1. Bi5 Co1 Fe4 O15 (P1): r²SCAN+U maximum magnetic moment on an individual atom 3.76 μ_B, μ_0M_s 0.00 T, E(lowest non-FM order) − E(FM) -149 meV per magnetic atom
2. Hf1 N2 Zr1 (R-3m): the Boltzmann equation for a metal (r²SCAN, scaled by Ziman's formula, with PBEsol's spin-orbit correction) Ziman resistivity ρe-ph at T = 77 K (r²SCAN plus SOC correction, if any) 2.32 μΩ cm
3. Cd1 Rb1 Tb1 Te3 (Cmcm): r²SCAN+rVV10 atomic volume 35.2 A^3/atom
4. Cu2 Ge1 Mg1 Se4 (Pmn2_1): r2SCAN shear elastic modulus 25 GPa, modulus of elasticity 65 GPa
5. calcium acid pyrophosphate (CaH2P2O7) (C2/c): r²SCAN+rVV10 shear elastic modulus 28 GPa, modulus of elasticity 72 GPa
6. Al3 N5 Ra3(001) slab (C2/c): r2SCAN surface formation energy 0.63 J m-2
7. SrAgTeF (P4/nmm): G₀W₀@r²SCAN (with r²SCAN's spin-orbit coupling added) calculated min. direct gap (G0W0, incl. SOC) 2.45 eV, calculated Eg,dir − Eg (G0W0+SOC) 0.00 eV
8. Cu2 Mg1 (Fd-3m): r²SCAN+rVV10 heat of formation -0.11 eV/atom; vs experiment: formation enthalpy -34.79 kJ/mol (powder, solution calorimetry in liquid aluminium)
9. Ca1 Fe1 O1 Se1 (Pnma): r²SCAN, with HSE06's ε∞ ω_max(Γ) with LO–TO splitting 627 1/cm
10. Lu1 Na1 Te2 (R-3m): r²SCAN+rVV10 total magnetic moment per atom 0.00 μ_B/atom
11. Gd2Os3Al (P63/mmc): r2SCAN heat of formation -0.37 eV/atom
12. tetragonal barium magnesium disilicate(001) slab: r2SCAN surface formation energy 0.98 J m-2
13. RbScMo2O8 (P-3m1): AMSET (on r²SCAN's bands) photodiode electron mobility μn 8.9 cm² V⁻¹ s⁻¹, hole drift mobility in the photodiode 2.6 cm² V⁻¹ s⁻¹
14. MgGa2SiN4 (I-42m): HSE06 with spin-orbit coupling where it matters, at 300 K conduction-band DOS effective mass from HSE06 0.30 m0
15. ZrFe3Si2 (Pmmn), wavelength: 633, thickness: 10: r²SCAN, for the best-conducting or the mean polarisation (remark: above a zero of ε1 at 0.90 eV that is too damped to count) ħω_p of the lowest plasmon (most conductive polarisation or polarisation average) 19.30 eV
16. HfZrO4 (P-4m2), (103) surface: r2SCAN surface formation energy 1.44 J m-2
17. In2BiAs (I-42d), (110) surface: r²SCAN+rVV10 E_vac − E_VBM 4.67 eV
18. Pd2 Si1 Y1 (Pnma): r2SCAN heat of formation -1.00 eV/atom
19. H1 O8 V3 (P2_1/m): r²SCAN+U with the gap of HSE06, with independent particles 248 nm k value of the film 1.02, film n at 248 nm 2.71
20. B6 Nb5 (Cmmm): anisotropic Eliashberg theory in r²SCAN anisotropic Migdal–Eliashberg critical temperature Tc (r²SCAN, SOC-corrected where applicable) 0.1 K
21. Al4 C2 S1 Se1 (I-4), temperature: 900: r2SCAN maximum directional lattice thermal conductivity at 900 K from the Boltzmann transport equation with r2SCAN 10.29 W/(m·K), isotopically pure average lattice thermal conductivity at 900 K (r2SCAN, BTE) 10.08 W/(m·K), Γ_4ph/Γ_total of heat-carrying phonons at 900 K (r2SCAN, BTE) 10.4 %, phonon mean free path at which the normalized cumulative κL reaches 0.5 (BTE with r2SCAN, T = 900 K) 42.1 nm, lattice thermal conductivity κa at 900 K from r2SCAN BTE calculations 9.65 W/(m·K), lattice contribution to the thermal conductivity along b at 900 K (Boltzmann transport, r2SCAN meta-GGA) 9.65 W/(m·K)
22. Ba3 Cd1 O4 (R-3c): QSGW with the vertex vertex-corrected QSGW band gap 4.00 eV, minimum vertical gap Eg,dir at the vertex-corrected QSGW level 4.00 eV
23. Ag3 Ba2 In1 Sn4(112) slab (P-4m2): r2SCAN surface formation energy 0.58 J m-2
24. B3 Rh7 (P6_3mc): r2SCAN total magnetic moment per atom 0.00 μ_B/atom